HSE06 hybrid DFT gives Mg2IrCuN2 [Pmmm] a lowest ω_opt(Γ) (< 0 if imaginary) of -90.97 cm⁻¹. mBEEF gives antiperovskite Mn4N [Pm-3m] (under 3 GPa pressure) a net magnetization of 2.80 μ_B/atom. In the lab, Mn4N (ε, Pm-3m) at ambient pressure shows a saturation moment per atom of 0.23 μB (extrapolated to 0 K). DFT-LDA gives ScZr2ZnN [P4/mmm] an elastic constant C33 of 275.6 GPa, an elastic constant C44 of 83.61 GPa, a VRH Poisson's ratio of 0.244, an isotropic aggregate VP of 6.608 km/s, a polycrystalline transverse sound velocity of 3.847 km/s and a θD from elastic constants of 500.7 K. HSE06 hybrid DFT gives In4GaAs3Sb2 [Cm] (remark: doubtful: it includes the strain energy of another functional's geometry) an enthalpy of formation of -0.29 eV per atom. HSE06 hybrid DFT gives SnGeSi8C2 [Cm] a density of electronic states g(E) within roughly 0.4 eV on either side of the Fermi level of 0.111 states/eV per atom and a GeSi4C–SnSi4C mixing energy (P3m1 endmembers as reference) of 8.787 meV/atom. r2SCAN meta-GGA predicts that Zn4Se3Te [R3m] has a crystallographic density Dx of 5.379 g/cc, a mean distance to the closest neighbouring atom of 2.472 Å, a lattice parameter a of 4.089 Å, a unit-cell edge length c of 40.03 Å and a ⟨dNN⟩ (Zn site, 4-fold coordination) of 2.505 Å. r²SCAN+rVV10 predicts that SrO4Cl2 [Ccce] has an atomic volume of 15.4 A^3/atom. In the lab, it shows a volume of 16.28 Å³/atom (293 K, diffraction). r2SCAN meta-GGA gives Be4ZnS5 [R3m] a static dielectric constant ε0 of 7.5.